Within HSE06, a sheet of CrSiTe3 (+3% biaxial strain in its plane) is found to have a calculated band gap of 1.29 eV. Within GW (G₀W₀@LDA), KNaMg2As2 (space group P4mm) (+3% biaxial strain in the (100) plane) is found to have a calculated band gap of 1.20 eV. Within LDA (VWN)+SOC, α-Sn (space group Fd-3m) (+0.8% uniaxial strain along [001]) is found to have a calculated band gap of 0.00 eV. Experimentally, unstrained Sn (Fd-3m) has a band gap of 0 eV (at an unstated temperature). CoAlO3 (space group R-3) (at 6 GPa) was studied in PBEsol, where its calculated band gap equals 1.22 eV. Within GLLB-SC, double perovskite barium yttrium niobate (uniaxially strained by -1.5% along [111]) is found to have a calculated band gap of 5.68 eV. In experiments on unstrained Ba2YNbO6 (Fm-3m), the band gap is 3.8 eV (powder, diffuse reflectance). BaAl2ZrO6 (space group P4/mmm) was studied in PBE, where its calculated band gap equals 1.72 eV. cadmium dichloride (space group R-3m) ((0001)-plane biaxial strain: +1%) was studied in HSE06@PBE, where its calculated band gap equals 4.67 eV. As measured, unstrained CdCl2 (R-3m) has a band gap of 6.4 eV (single crystal, near-normal-incidence reflectance). CaCdZn2O4 (space group Amm2) was studied in PBE, where its calculated band gap equals 0.86 eV. Within PBE, Ta3B2Si (space group P-3m1) (uniaxially strained by +1.6% along [0001]) is found to have a calculated band gap of 0.00 eV. Si2CO6 (space group C2) was studied in PBE0@PBE, where its calculated band gap equals 8.72 eV. TaRuRhCo (space group Pmmm) (uniaxially strained by +1.5% along [010]) was studied in PBEsol, where its calculated band gap equals 0.00 eV. rhombohedral Sb (space group R-3m) was studied in r2SCAN, where its calculated band gap equals 0.00 eV. When Sb (amorphous) is measured, the band gap is 0.1 eV. Mg5CuO6 (space group Cmmm) (at 5 GPa) was studied in PBEsol, where its calculated band gap equals 0.00 eV. Within LDA, Ge7Si5 (space group R3) is found to have a calculated band gap of 0.21 eV. MgCd4Zn3O8 (space group Pm) was studied in r2SCAN, where its calculated band gap equals 0.69 eV. Within vdW-DF-cx, Chevrel-phase NaMo6Se8 is found to have a calculated band gap of 0.00 eV. Cs3Cl2Br (space group Immm) was studied in HSE06, where its calculated band gap equals 5.78 eV. ordered Cd0.5Zn0.5Se (space group P6_3mc) ((0001)-plane biaxial strain: +3%) was studied in HSE06@PBE, where its calculated band gap equals 1.59 eV. As measured, unstrained Cd0.5Zn0.5Se (alloy, F-43m) has a band gap of 2.1 eV (experimental value quoted from Adachi's 2009 compilation). Pb2ZrSnO6 (space group Fm-3m) (under 5 GPa pressure) was studied in mBJ, where its calculated band gap equals 3.73 eV. tungstia (space group P4/ncc) (under 8 GPa pressure) was studied in HSE06@PBE, where its calculated band gap equals 2.97 eV. As measured, WO3 (P21/c) at ambient pressure has a band gap of 2.7 eV (indirect). HS (space group P41212) was studied in rev-vdW-DF2, where its calculated band gap equals 3.20 eV. Within HSE06@PBE, InGa3O6 (space group R3) (-0.75% uniaxial strain along [0001]) is found to have a calculated band gap of 3.80 eV. When (In0.25Ga0.75)2O3 (alloy) is measured, the band gap is 4.55 eV (film). Within PBEsol, Cd3HgS3Se (space group Pm) is found to have a calculated band gap of 0.35 eV. Within HSE06@PBE, cubic bismuth(III) fluoride is found to have a calculated band gap of 6.09 eV. GaB12C2 (space group R-3m) (+2.4% [0001] uniaxial strain, lateral dimensions fixed) was studied in PBE+D3, where its calculated band gap equals 0.00 eV. Within HSE06@PBE, a sheet of InS is found to have a calculated band gap of 2.41 eV. Within PBE, ordered Ge0.5Si0.5O2 (space group P-42_1m) is found to have a calculated band gap of 3.05 eV. SrAg4SnO4 (space group C2) was studied in PBEsol (remark: doubtful: it relaxed to a cell whose proportions differ from the given one's by over 8%), where its calculated band gap equals 1.21 eV. BST 50/50 (space group Amm2) (keeping the BaSrHf2O6 lattice) was studied in PW91, where its calculated band gap equals 2.39 eV. When Ba0.5Sr0.5TiO3 (alloy, Pm-3m) is measured, the optical gap is 3.96 eV (film). high tridymite (silicon(IV) oxide) (under 4 GPa pressure) was studied in PBE0@PBE, where its calculated band gap equals 8.03 eV. Experimentally, SiO2 (α-quartz, P3121) at ambient pressure has a band gap of 8.9 eV. Within PBEsol, YCuOS (space group P-6m2) is found to have a calculated band gap of 1.28 eV. Within PBE, NiCuSn2 (space group P-6m2) is found to have a calculated band gap of 0.00 eV.